Simulation summary

HfTi2IrAu2Al3 (space group Amm2) | TM | calculated band gap: 0.00 eV
ordered In0.25Ga0.75Sb (space group P-43m) | HSE06 | calculated band gap: 0.44 eV [measured: In0.25Ga0.75Sb (alloy, F-43m): band gap 0.5 eV (polycrystal, 300 K, electrical and optical)]
Sr3MoO6 (space group C2/m), at the lattice parameters of Ba3MoO6 | HSE06 | calculated band gap: 3.50 eV
Sr2CaSe3 (space group P-3m1) | M05 | calculated band gap: 4.17 eV
ScTa5 (space group Cmmm) | vdW-DF | calculated band gap: 0.00 eV
CaMg2N2 (calcium magnesium nitride) (space group P-3m1) | DD-RSH-CAM | calculated band gap: 3.56 eV [measured: band gap 3.25 eV (powder, optical reflectance)]
YNi4Al (space group Cmmm) | LDA | calculated band gap: 0.00 eV
SrV2O6 (space group C2/m), at 2 GPa | DD-r²SCANH | calculated band gap: 4.54 eV